Calculated properties

[PBE] Al1 In3 (Pm-3m) (remark: doubtful): DOS within ~0.2 eV of E_F = 0.524 states/eV per atom, mean magnitude of the group velocity on the Fermi surface = 11.67 10⁵ m/s
[PBEsol] Ag1 Cu4 Ni1 Sn2 (Pm): DOS within ~0.2 eV of E_F = 0.342 states/eV per atom
[TPSS] Ge1 Ta2 Te1 (Imm2), +3% biaxial strain in the (010) plane, other dimensions held: DOS within ~0.2 eV of E_F = 0.263 states/eV per atom, mean magnitude of the group velocity on the Fermi surface = 3.786 10⁵ m/s
[PBE] N2 V1 Zr1 (P4/mmm), +2.25% uniaxial strain along [110], other dimensions held: DOS within ~0.2 eV of E_F = 0.735 states/eV per atom, mean magnitude of the group velocity on the Fermi surface = 3.823 10⁵ m/s, degree of spin polarisation around E_F = 44.83 %, max. atomic spin moment m_s = 1.112 μ_B
[PBE] GeSiCSn (R3m): DOS within ~0.2 eV of E_F = 0.049 states/eV per atom
[r2SCAN] Nb1 Si2 Ta1 (Pmm2): DOS within ~0.2 eV of E_F = 0.344 states/eV per atom, mean magnitude of the group velocity on the Fermi surface = 6.826 10⁵ m/s
[PW91] L10 PtZn (P4/mmm), -2.4% biaxial strain in the (001) plane: DOS within ~0.2 eV of E_F = 0.249 states/eV per atom, mean magnitude of the group velocity on the Fermi surface = 11.01 10⁵ m/s
[PBEsol] Co2RuSi (Fm-3m), on the lattice of Co2FeSi: DOS within ~0.2 eV of E_F = 1.396 states/eV per atom, mean magnitude of the group velocity on the Fermi surface = 2.038 10⁵ m/s, degree of spin polarisation around E_F = -55.93 %, max. atomic spin moment m_s = 1.258 μ_B
[revTPSS] Al1 C2 V1 (P3m1), +2% biaxial strain in the (0001) plane: DOS within ~0.2 eV of E_F = 0.281 states/eV per atom
[PBE] Al3 N1 V1 (Pm-3m) (remark: doubtful): DOS within ~0.2 eV of E_F = 0.790 states/eV per atom
[PBEsol] N2 Nb1 Ta1 (P-6m2), +1% biaxial strain in the (11-20) plane: DOS within ~0.2 eV of E_F = 0.197 states/eV per atom, mean magnitude of the group velocity on the Fermi surface = 4.134 10⁵ m/s
[MS2] Ge1 Ni4 Si1 (P-6m2): DOS within ~0.2 eV of E_F = 0.579 states/eV per atom
[r2SCAN+rVV10] Ag3 Sn2 Zn3 (Pm): DOS within ~0.2 eV of E_F = 0.282 states/eV per atom
[vdW-DF-cx] Au5 Rb1 (P6/mmm), +5.4% shear strain between [1-100] and [11-20]: DOS within ~0.2 eV of E_F = 0.204 states/eV per atom
[r2SCAN] Pt1 Si4 Zr3 (Pm): DOS within ~0.2 eV of E_F = 0.471 states/eV per atom
[PBEsol] Ge1 Pd1 Pt3 Si3 (Pm): DOS within ~0.2 eV of E_F = 0.237 states/eV per atom
[PBEsol+SOC] B2 ScAg (Pm-3m): DOS within ~0.2 eV of E_F = 0.837 states/eV per atom, mean magnitude of the group velocity on the Fermi surface = 4.395 10⁵ m/s
[rev-vdW-DF2] B1 Ga1 N1 Sb1 (P3m1): DOS within ~0.2 eV of E_F = 0.340 states/eV per atom
[PBE] Au1 Pd1 (R-3m): DOS within ~0.2 eV of E_F = 0.631 states/eV per atom, mean magnitude of the group velocity on the Fermi surface = 5.241 10⁵ m/s
[PW91] palladium silicide (I4/mmm): DOS within ~0.2 eV of E_F = 0.422 states/eV per atom, mean magnitude of the group velocity on the Fermi surface = 7.134 10⁵ m/s, isotropically averaged Drude plasma energy = 6.772 eV, Drude ħω_p (ab-plane component) = 5.934 eV, c-axis Drude plasma frequency = 8.195 eV, mean ρ_0 × λ over crystal directions = 10.19 10⁻¹⁶ Ω m²; vs measured: Pd2Si (P-62m): plasma energy 2.8 eV (Drude fit to optical constants)
[PBE] Hf1 Se2 Sn1 Te2, free-standing 2D crystal, -0.5% biaxial strain in its plane: DOS within ~0.2 eV of E_F = 0.246 states/eV per atom, energy relative to the unstrained structure = 0.457 meV/atom, average in-plane stress σ_2D (+ tensile, − compressive) = -0.327 N/m
[PBEsol] Al1 Au1 Se2 (P3m1): DOS within ~0.2 eV of E_F = 0.261 states/eV per atom, mean magnitude of the group velocity on the Fermi surface = 2.513 10⁵ m/s
[PBE] Nb1 O6 Sr2 Zr1 (I4/m), +2.4% biaxial strain in the (100) plane, other dimensions held: DOS within ~0.2 eV of E_F = 0.261 states/eV per atom, energy relative to the unstrained structure = 17.05 meV/atom, mean biaxial stress (tension positive) = 7.948 GPa
[PBE] Co3 Mo1 Pt3 Ti1 (P-4m2), on the lattice of TiMoRu3Co3: DOS within ~0.2 eV of E_F = 0.767 states/eV per atom, degree of spin polarisation around E_F = -8.82 %, max. atomic spin moment m_s = 0.623 μ_B